First-principles data

* Co<sub>6</sub>NiRh<sub>4</sub>Ru in P-1, No. 2: PET-OMat-S (machine-learned potential) formation energy 0.08 eV/atom
* AgF<sub>6</sub>Rb<sub>2</sub>Y in Fm-3m, No. 225: r2SCAN onset of strong absorption (10 per μm) 6.879 eV, reflectance at 589 nm 4.045 %, refractive index at 589 nm 1.504, extinction coefficient at 589 nm 0.000, refractive index at 193 nm 1.662, extinction coefficient at 193 nm 0.041
* bismuthinite (bismuth sulphide) in Pnma, No. 62, -3% uniaxial strain along [001], other dimensions held: CHGNet 0.3.0+D3(BJ) (machine-learned potential) energy relative to the unstrained cell 4.104 meV/atom, uniaxial stress, positive in tension -1.984 GPa
* BiGaWO6 in P312: LDA volume 12.3 Å³/atom
* AsGaIn<sub>2</sub>P<sub>2</sub> in Cm, No. 8: r2SCAN volume 24.6 Å³/atom
* BNi<sub>2</sub>Pd in Cmcm, No. 63: GAM calculated band gap 0.00 eV
* Ca3MgMo4O16 in C2: PBEsol volume 12.2 Å³/atom
* Ba<sub>2</sub>LaNbO<sub>6</sub> in C2/m, No. 12, -1.5% uniaxial strain along [010]: PET-MAD-S 1.6 (machine-learned potential) volume 16.1 Å³/atom [expt.: unstrained Ba2LaNbO6 (C2/m): volume = 16.10 Å³/atom (diffraction)]
* AlCo<sub>4</sub>Pt<sub>4</sub> in I4/mmm, No. 139: HSE06 magnetic moment 1.03 μB/atom
* MnRhTe in F-43m, No. 216: HSE06 (remark: doubtful: it includes the strain energy of another functional's geometry) formation energy -0.61 eV/atom
* Nb2Cr3 in I4/mmm: r2SCAN formation energy 0.23 eV/atom
* AgF<sub>3</sub>K<sub>2</sub> in P-3m1, No. 164: LDA volume 15.8 Å³/atom
* WZnSi2 in I-4m2, on the lattice of WZnAl2: PBEsol calculated band gap 0.00 eV
* CoNi3Si4 in Pmc21: rSCAN density of states within about 0.4 eV of the Fermi level 0.267 states/eV per atom
* CsCl-type baria: mTASK electron effective mass 0.46 m_e [expt.: BaO (phase not stated): electron mass = 0.86 m_e (500 to 700 K, polaron, Hall mobility)]
* CoCu<sub>5</sub>Ru<sub>2</sub> in P3m1, No. 156: LDA density of states within about 0.2 eV of the Fermi level 0.895 states/eV per atom, spin polarisation near the Fermi level -9.46 %, largest spin moment on one atom 1.025 μB